Computed values

compound	symmetry	case	method	remark	maximum zone-center phonon frequency (no LO-TO splitting) [cm^-1]	experiment
trigonal Te	P3121	+1% biaxial strain in the (0001) plane	r2SCAN	without LO-TO splitting	145	unstrained Te (P3221): highest zone-centre phonon = 142 cm⁻¹ (Raman)
LiHNb2O6	R3	-	PET-OMAD-S (machine-learned potential)	without LO-TO splitting	1234	-
rock-salt TaC	Fm3̄m	-3% biaxial strain in the (001) plane, other dimensions held	PET-OMat-S (machine-learned potential)	without LO-TO splitting	606	-
CaTaSbO₆	F4̄3m	-	MACE-MPA-0+D3(BJ) (machine-learned potential)	without LO-TO splitting	925	-
YAlO₃	R32	-	PBE	without LO-TO splitting	678	-
HfNb₃Si₄	Pmmm	-	PET-OMAD-S (machine-learned potential)	without LO-TO splitting	388	-
3R-MoSe₂	R3m	-3% biaxial strain in the (0001) plane	GFN1-xTB (tight binding)	doubtful: it relaxed to a cell whose proportions differ from the given one's by over 8%; without LO-TO splitting	299	MoSe2 (bilayer, P63/mmc): highest zone-centre phonon = 354 cm⁻¹ (few layers, 2 layers, 4 K, near-resonant Raman)
wurtzite SiGe	P63mc	+2% uniaxial strain along [1-100]	PW91	without LO-TO splitting	394	Si0.5Ge0.5 (diamond-type random alloy, Fd-3m): highest zone-centre phonon = 490 cm⁻¹ (film, 300 K, Raman scattering)
3C-SiC	F-43m	-	Tersoff (force field)	without LO-TO splitting	974	highest zone-centre phonon = 797.5 cm⁻¹ (3C (zinc blende), 292 K, FTIR reflectance)
zinc-blende CdS	-	+1.5% biaxial strain in the (110) plane, other dimensions held	PBEsol	without LO-TO splitting	223	CdS (F-43m): highest zone-centre phonon = 246 cm⁻¹ (film, 4.1 nm, 100 K, in situ resonant Raman)
rock-salt TiN	Fm-3m	+2% uniaxial strain along [001]	PBEsol	without LO-TO splitting	540	-
HgSnCO	R3m	+5.4% shear strain between [1-100] and [0001]	r2SCAN	without LO-TO splitting	609	-